Computed values

| Compound | Space group | System | experimental value | Theory | Remark | Result |
|---|---|---|---|---|---|---|
| Au4B | R-3m | -1.6% biaxial strain in the (0001) plane | - | GGA-PBEsol | - | volume 16 Å³/atom |
| C4H12Br4FeP | F-43m | - | - | SevenNet-l3i5+D3(BJ) (machine-learned potential) | - | lowest optical phonon at the zone centre (negative if imaginary) 38.86 cm⁻¹ |
| CoPtTi6 | I4/mmm | -2% biaxial strain in the (001) plane | - | r2SCAN meta-GGA | doubtful: the average over energy may be far from the value at the Fermi level itself, and can even change the other way | density of states within about 0.2 eV of the Fermi level 1.148 states/eV per atom |
| Ag2Ge2Sm | I4/mmm | -1% biaxial strain in the (001) plane | - | MACE-MPA-0 (machine-learned potential) | - | energy relative to the unstrained cell 1.594 meV/atom; mean in-plane stress, positive in tension -1.274 GPa |
| Al3CoW4 | Cm | - | - | r2SCAN meta-GGA | - | density 12.26 g/cm³; mean distance to the nearest neighbour 2.625 Å; lattice constant a 9.549 Å; lattice constant b 3.215 Å; lattice constant c 8.630 Å; β of the conventional cell 116.5 ° |
| Co2FeRh | C2/m | - | - | PET-OMat-S (machine-learned potential) | without LO-TO splitting | highest zone-center phonon 271 cm-1 |
| GaNi7 | I4/mmm | - | - | r2SCAN meta-GGA | doubtful; without LO-TO splitting | highest zone-center phonon 296 cm-1 |
| Al2STe2 | Imm2 | - | - | OFR2 | - | calculated band gap 2.4 eV |
| C15 ZrCr2 | Fd-3m | - | - | r2SCAN meta-GGA | - | density of states within about 0.2 eV of the Fermi level 0.615 states/eV per atom; shear modulus (Hill average) 51.33 GPa; Young's modulus (Hill average) 141.4 GPa; elastic constant C11 254.5 GPa; elastic constant C12 161.1 GPa; elastic constant C44 54.65 GPa |
| Pb4SSnTe4 | I4/mmm | -1.6% uniaxial strain along [001] | - | PET-OMAD-S (machine-learned potential) | - | volume 31 Å³/atom |
| Co2FeGa2Ir2Zn | Fmm2 | - | - | PBEsol+DMFT | - | largest lasting moment of a d shell in the paramagnet 2.711 μB; largest instantaneous moment of a d shell 2.890 μB |
| C2CoTi | P4/nmm | - | - | r2SCAN meta-GGA | - | density 5.889 g/cm³; mean distance to the nearest neighbour 1.702 Å; lattice constant a 3.246 Å; lattice constant c 7.001 Å; mean distance from the Ti site to its 5 nearest neighbours 2.239 Å |
| Mn2Mo | P63/mmc | - | - | GGA-PBEsol | doubtful: the average over energy may be far from the value at the Fermi level itself, and can even change the other way | density of states within about 0.4 eV of the Fermi level 1.255 states/eV per atom |
| AlGaIr2Mn2Ti2 | P-4m2 | - | - | GGA-PBEsol | - | calculated band gap 0.0 eV |
| Cu2HgSe2SnTe2 | P1 | P1 order with 67% unlike pairs | - | SOGGA | doubtful: it includes the strain energy of another functional's geometry | energy relative to the C2 order 3.768 meV/atom |
| Ti2TaC | P63/mmc | - | - | HSE06 hybrid DFT | doubtful: the cell is unstable against strain in DFT | elastic constant C44 31.58 GPa; Poisson's ratio (Hill average) 0.347; longitudinal speed of sound in a polycrystal 5.622 km/s; transverse speed of sound in a polycrystal 2.718 km/s; elastic Debye temperature 375.7 K |
| MnSe | P-3m1 | - | - | r2SCAN meta-GGA | - | largest spin moment on one atom 4.186 μB |
| Sc2S2Te | I4/mmm | - | - | SevenNet-l3i5 (machine-learned potential) | - | volume 23 Å³/atom |
| Mo3WTe8 | Imm2 | - | - | DFT-LDA | - | hole mass (harmonic mean over directions) 1.373 m_e |
| Bi2O10Te3 | C2/c | -0.75% biaxial strain in the (001) plane | - | r2SCAN meta-GGA | - | volume 16 Å³/atom |
| Au3Mg4Sn | R-3m | - | - | MS-PBEl | - | density of states within about 0.2 eV of the Fermi level 0.301 states/eV per atom |
| C14H26NiO6 | P-1 | - | - | PBEsol+SOC | - | largest spin moment on one atom 1.553 μB; largest orbital moment on one atom, in size 0.124 μB |
| cinnabar-type HgSe | P3221 | at 1 GPa | HgSe (F-43m) at ambient pressure: volume = 28.07 Å³/atom (diffraction) | DFT-LDA | - | volume 24 Å³/atom |
| Co4Fe3Ni | P-4m2 | - | - | SevenNet-l3i5 (machine-learned potential) | without LO-TO splitting | highest zone-center phonon 258 cm-1 |